Calculated properties

1. monoclinic In2Ga5Sb4As3 (Cm): HSE calculated band gap 0.44 eV
2. Au6LiAg (Cmmm), +1.5% uniaxial strain along [010]: PBEsol+D3(BJ) calculated band gap 0.00 eV
3. orthorhombic Li2CdSiSe2Te2 (Fmm2): MS2 calculated band gap 1.39 eV
4. TlBiS2 (R3m): HISS calculated band gap 1.39 eV [experiment: TlBiS2 (R-3m): band gap 0.4 eV]
5. tetragonal Ba2SH2 (I4/mmm): N12 calculated band gap 2.41 eV
6. rhombohedral Al4C3, under biaxial strain of -2% in the (10-10) plane: HSE calculated band gap 1.95 eV [experiment: unstrained Al4C3 (R-3m): band gap 3.0 eV (approximate value)]
7. monoclinic Ag2NaInBr4 (P2/m), at the lattice parameters of K2NaInBr4: rev-vdW-DF2 calculated band gap 1.93 eV
8. SrPt4Ag (F-43m): N12-SX calculated band gap 0.00 eV
9. rhombohedral YScIn2N4 (R-3m), under uniaxial strain of +1.6% in the [0001] direction, other dimensions fixed: GGA-PBEsol calculated band gap 1.78 eV
10. InAl3Sb4 (P-43m): GW (G₀W₀@HSE06) calculated band gap 1.61 eV
11. rhombohedral PtTe (R-3m), under biaxial strain of +0.8% in the (0001) plane: HISS calculated band gap 0.00 eV [experiment: unstrained PtTe (R-3m): band gap 0 eV (a metal, no gap)]
12. tetragonal LaZrBi (P4/nmm): vdW-DF2 calculated band gap 0.00 eV
13. wurtzite MgTe (P63mc), +4.5% shear strain between [11-20] and [0001]: WC calculated band gap 2.13 eV [experiment: unstrained MgTe (β, wurtzite, P63mc): band gap 3.49 eV (direct)]
14. tetragonal MoTa2NbC4 (P4/mmm): HSE calculated band gap 0.00 eV
15. hexagonal KScO2 (P63/mmc): GGA-PBEsol calculated band gap 3.70 eV
16. trigonal Ru2CuAl9 (P-3m1): GGA-PBEsol calculated band gap 0.00 eV
17. trigonal AgAlS2 (P3m1), shear strain of +1.12% between the [0001] and [11-20] directions: r²SCAN calculated band gap 2.31 eV [experiment: unstrained AgAlS2 (chalcopyrite, I-42d): band gap 3.13 eV]
18. 15R-ZnS, uniaxially strained by +3.6% along [11-20]: evGW0@r2SCAN calculated band gap 3.65 eV [experiment: unstrained ZnS (phase not stated): band gap 3.54 eV (bulk)]
19. rhombohedral perovskite LaCuO3, under biaxial strain of -1.5% in the (10-10) plane: HSE (remark: doubtful) calculated band gap 0.43 eV
20. trigonal Ba3SSe2 (P-3m1): evGW0@r2SCAN calculated band gap 3.52 eV
21. orthorhombic TiCoCuAl (Pmm2): HSE12 calculated band gap 0.00 eV
22. tetragonal Lu2ZrIn (P4/mmm): HISS calculated band gap 0.00 eV
23. tetragonal Sr2FeO2F2 (I4/mmm): BLYP+SOC calculated band gap 0.00 eV
24. Sr2TlTaO6 (Fm-3m): LAK calculated band gap 3.41 eV
25. tetragonal PbHg4Se4Te (I-4m2): GW (G₀W₀@HSE06) calculated band gap 0.48 eV
26. monoclinic MgGa4O7 (C2/c), under 6 GPa: DD-r2SCANH calculated band gap 6.43 eV
27. L21 Co2MnGa, uniaxially strained by +4.5% along [111]: HSE calculated band gap 0.00 eV [experiment: unstrained Co2MnGa (L2_1 full Heusler, Fm-3m): band gap 0 eV (metallic, no gap)]
28. cubic SrCaAuP (F-43m): HSE calculated band gap 0.80 eV
29. Ba2PBr (R-3m): r²SCAN calculated band gap 1.51 eV
30. tetragonal NiCo2GeSi2 (P4mm), at the lattice parameters of RuCo2GeSi2: r²SCAN calculated band gap 0.00 eV
31. trigonal Ge3C (P3m1): HSEsol calculated band gap 0.00 eV
32. trigonal AlBiCl6 (P312): r2SCAN+D3(BJ) calculated band gap 3.96 eV